NbTaO$_{5}$ (space group #6), [100] axis strained uniaxially by +1% by rev-vdW-DF2 (remark: doubtful) → hole mass (harmonic mean over directions) 2.032 m_e
B$_{3}$Sb$_{2}$As (space group #44), (001)-plane biaxial strain: -0.75% by DFT-PBEsol → longest distance from B to its first shell of neighbours 2.265 Å, strain normal to the (001) plane 0.457 %
ordered Ge$_{0.9}$Si$_{0.1}$ (space group #119) by DFT-HSE06 → theoretical band gap 0.92 eV
ordered Cd$_{0.2}$Zn$_{0.8}$Se (space group #119) by DFT-r2SCAN → mean electron mass 0.11 electron masses
zinc-blende GaN (space group F-43m), +3% biaxial strain in the (001) plane by DFT-r2SCAN → volume 11.7 Å³ per atom [experiment: unstrained GaN (P63mc): volume = 11.52 Å³/atom (diffraction)]
Cu3Au-type Ni$_{3}$Pt, at 6 GPa by MEAM (force field) → lowest optical phonon at the zone centre (negative if imaginary) 168.6 cm⁻¹
Mo$_{2}$SSe$_{2}$Te (space group #156), under biaxial strain of +1.5% in the (0001) plane, other dimensions fixed by GW (G0W0@PBE) (remark: doubtful) → theoretical smallest direct gap 1.618 eV
ordered Cd$_{0.5}$Zn$_{0.5}$Se (space group #156) by DFT-PBE → elastic constant C13 30.75 GPa, elastic constant C33 93.74 GPa, elastic constant C44 16.38 GPa, Poisson's ratio (Hill average) 0.326, longitudinal speed of sound in a polycrystal 3.765 km/s, transverse speed of sound in a polycrystal 1.915 km/s
LiSbS2 (space group R-3m) by DFT-PBEsol → energy of formation -0.70 eV per atom
V$_{3}$Ge (space group #221) by DFT (LDA) → density of states within about 0.2 eV of the Fermi level 1.144 states/eV per atom
ordered WS$_{0.75}$Se$_{1.25}$ (space group #156), (0001)-plane biaxial strain: -1% by GFN1-xTB (tight binding) (remark: doubtful: it relaxed to a cell whose proportions differ from the given one's by over 8%) → volume 17.8 Å³ per atom
ZnMg$_{5}$O$_{6}$ (space group #10), [001] axis strained uniaxially by -1.2% by HSE06@PBE → theoretical smallest direct gap 5.481 eV
Al$_{2}$CoRh (space group #123), [100] axis strained uniaxially by +0.75% by DFT-PBE → lattice constant c 2.938 Å, density 7.056 g/cm³, mean distance to the nearest neighbour 2.538 Å, shortest distance from Al to its first shell of neighbours 2.538 Å, longest distance from Al to its first shell of neighbours 2.553 Å, mean transverse strain -0.188 %
Sn$_{3}$Na (space group #221) by PW91 (remark: doubtful) → mean Fermi velocity 7.060 10⁵ m/s
ordered Si$_{0.5}$Sn$_{0.5}$ (space group #225) by GFN1-xTB (tight binding) → energy relative to the P3m1 structure -139.8 meV/atom
Ni3GeSi2 (space group Pm), -2% uniaxial strain along [001] by DFT-PBEsol → density of states within about 0.4 eV of the Fermi level 0.311 states/eV per atom
Sn$_{2}$Ge$_{3}$SiN$_{8}$ (space group #8) by DFT-r2SCAN → hole mass (harmonic mean over directions) 0.887 m_e
NbVN2 (space group P-6), +3% biaxial strain in the (0001) plane, other dimensions held by DFT-PBEsol → density of states within about 0.4 eV of the Fermi level 0.212 states/eV per atom, energy relative to the unstrained cell 41.30 meV/atom, mean in-plane stress, positive in tension 21.55 GPa
Zn$_{6}$S$_{5}$Se (space group #115), [110] axis strained uniaxially by +3% by PET-OMat-S (machine-learned potential) → energy relative to the unstrained cell 3.500 meV/atom, uniaxial stress, positive in tension 1.818 GPa
Al$_{4}$NbMo (space group #3), at 10 GPa by r2SCAN+D3(BJ) → density of states within about 0.4 eV of the Fermi level 0.653 states/eV per atom
ordered Mg$_{0.5}$Zn$_{0.5}$O (space group #156), [1$\bar{1}$00] axis strained uniaxially by -0.5% by DFT-PBE → lowest optical phonon at the zone centre (negative if imaginary) 129.3 cm⁻¹, mean electronic relative permittivity 3.767
In3TeSeS (space group Cm), at 3 GPa by PBE+D3(BJ) (remark: doubtful: the gap is so narrow that the bands may be inverted) → hole mass (harmonic mean over directions) 0.285 m_e
Ga$_{3}$In$_{3}$N$_{4}$As$_{2}$ (space group #8), (001)-plane biaxial strain: +2% by PET-OMat-S (machine-learned potential) → energy relative to the unstrained cell 3.345 meV/atom, mean in-plane stress, positive in tension 0.273 GPa
ordered ZnSe$_{0.5}$Te$_{0.5}$ (space group #6) by PET-OMat-S (machine-learned potential) → volume 26.5 Å³ per atom